Calculated properties

DFT (PBEsol) run on HfZr2TiO8 [Cmm2], +0.8% biaxial strain in the (001) plane finished: atomic volume = 12.2 Å³/atom
PET-OMat-S (machine-learned potential) run on Ga3N2P [P3m1] finished: atomic volume = 14.5 Å³/atom
DFT (r2SCAN) run on tantalum titanium silicide TaTi3Si4 [Pmmm], ε_biax = -0.8% in the (001) plane finished: atomic volume = 14.7 Å³/atom
r²SCAN+D3(BJ) run on MgSnN2 [P3m1] finished: atomic volume = 13.8 Å³/atom
PET-MAD-S 1.6 (machine-learned potential) run on tantalum titanium silicide TaTiSi2 [Cmmm] finished: atomic volume = 15.2 Å³/atom
DFT (PBE) run on MnNi2Ge2 [Cmcm] (remark: doubtful) finished: atomic volume = 13.8 Å³/atom
SevenNet-l3i5 (machine-learned potential) run on B2 TiRu [Pm-3m], at 6 GPa finished: atomic volume = 14.3 Å³/atom [lab value: TiRu (Pm-3m) at ambient pressure: volume = 14.47 Å³/atom (diffraction)]
SevenNet-l3i5 (machine-learned potential) run on indium gallium antimonide In2Ga3Sb5 [R3m], ε_biax = +2% in the (0001) plane finished: atomic volume = 33.5 Å³/atom
DFT (PBEsol) run on magnesium zinc selenide MgZn2Se3 [P3m1] finished: atomic volume = 23.6 Å³/atom
DFT (PBE) run on TiSi2O6 [C222] finished: atomic volume = 16.0 Å³/atom
DFT-LDA run on HgPbSTe [R3m] finished: atomic volume = 25.8 Å³/atom
SevenNet-l3i5 (machine-learned potential) run on Ti3Co2NiSi3 [Amm2] finished: atomic volume = 13.1 Å³/atom